Formula & Space group & Case & Method & Remark & Volume per atom [A^3/atom] & lab value \\
\hline
InSn & P6₃/mmc & - & GGA-PBE & - & 30.6 & - \\
tetragonal BaTiO3 & P4mm & +2.4% uniaxial strain along [110] & rigid-ion Morse (force field) & doubtful & 13.0 & unstrained BaTiO3 (P4mm): volume = 12.86 Å³/atom (diffraction) \\
KLuHf2O6 & Amm2 & at 8 GPa & MACE-MPA-0 (machine-learned potential) & - & 13.3 & - \\
Ag2S & Fm-3m & - & PBE+D3(BJ) & - & 19.2 & Ag2S (P21/c): volume = 18.93 Å³/atom (diffraction) \\